Calculated properties

## trigonal MgHfCu2Ga2 (space group No. 164)
PET-OMAD-S (machine-learned potential) results
C44: 35.16 GPa
ν_VRH: 0.246
speed of sound (longitudinal, polycrystalline): 4.296 km/s
shear sound speed (polycrystalline): 2.492 km/s
elastic Debye temperature θD: 329.0 K

## chalcopyrite-type CuPN2, +1.5% uniaxial strain along [110]
r²SCAN results
lowest Γ-point phonon frequency excluding acoustic modes (imaginary reported as negative): 113.7 cm-1
average κL at room temperature: 13.59 W m-1 K-1
phonon thermal conductivity perpendicular to the c-axis at room temperature: 13.00 W m-1 K-1
lattice thermal conductivity in the c direction at room temperature: 14.76 W m-1 K-1
average κL at room temperature (isotopically pure): 13.63 W m-1 K-1

## Sc3AlN4 (space group Amm2)
HSE results
largest normal-mode wavenumber at the simulation cell's Brillouin-zone center: 735.9 cm-1

## tetragonal ScPd5Sb (space group No. 123), on the lattice of ScPd5As
DFT-LDA results
density of states within about 0.2 eV of the Fermi energy: 0.172 states/eV per atom

## rhombohedral NaZr2BiTe2 (space group No. 166), at 4.5 GPa
rMS-RPBEl results
density of states within about 0.2 eV of the Fermi energy: 0.379 states/eV per atom

## 1T-TaSe2 (space group P-3m1)
rev-vdW-DF2 results
mean atomic volume: 22.2 Å3/atom
experiment: TaSe2 (P63/mmc): volume = 21.75 Å³/atom (diffraction)

## monoclinic MgBe2SeS2 (space group No. 9)
GGA-PBEsol results
direction-averaged optical dielectric constant: 5.255
directionally averaged long-wavelength refractive index: 2.292

## hexagonal MnAu5 (space group No. 189), +2.25% shear strain between [0001] and [1-100]
MS-PBEl results
net spin moment: 0.75 μB/atom

## trigonal Ru2NiAl3 (space group No. 164), +1.5% biaxial strain in the (0001) plane
HSE results
remark: without LO-TO splitting
highest-frequency Γ mode without LO–TO splitting: 368 cm-1

## rhombohedral MgLa2GeO6 (space group No. 148), +3% uniaxial strain along [11-20]
r²SCAN results
lowest Γ-point phonon frequency excluding acoustic modes (imaginary reported as negative): 49.16 cm-1
direction-averaged optical dielectric constant: 4.384
directionally averaged long-wavelength refractive index: 2.094

## tetragonal BiSbNb2O8 (space group No. 82)
r²SCAN results
computed VBM–CBM gap: 2.46 eV

## tetragonal Rb2MnGeS4 (space group No. 121)
r²SCAN results
electron effective mass m*: 0.77 m_e

## triclinic Tl2SiSe3 (space group No. 2), -2.4% biaxial strain in the (001) plane
HSE results
cell parameter a: 6.947 angstrom
lattice parameter b: 6.932 angstrom
lattice parameter c: 8.967 angstrom
calculated density: 6.141 g/cm^3
mean distance to the closest neighbouring atom: 2.549 angstrom
shortest bond length from Si to its first coordination sphere: 2.234 angstrom
experiment: Tl2SiSe3 (P-1): a = 6.875, b = 6.866, c = 8.731 Å (X-ray diffraction, on the paper's own axes); unstrained Tl2SiSe3 (triclinic, P-1): density = 6.49 g/cm³ (X-ray density)

## tetragonal Cs2KRbCa4Sb4 (space group No. 107), -0.5% uniaxial strain along [100]
vdW-DF-cx results
mean atomic volume: 40.8 Å3/atom

## tetragonal Mn2AlPb (space group No. 107)
PET-OMat-S (machine-learned potential) results
polycrystalline shear modulus in the Voigt-Reuss-Hill approximation: 46.24 GPa
polycrystalline Young's modulus (Hill): 105.1 GPa
C11: 134.6 GPa
C12: 13.37 GPa
C13: 2.55 GPa
C33: 128.7 GPa

## rhombohedral GaSb6P2As5 (space group No. 160)
WC results
density of states within about 0.4 eV of the Fermi energy: 0.263 states/eV per atom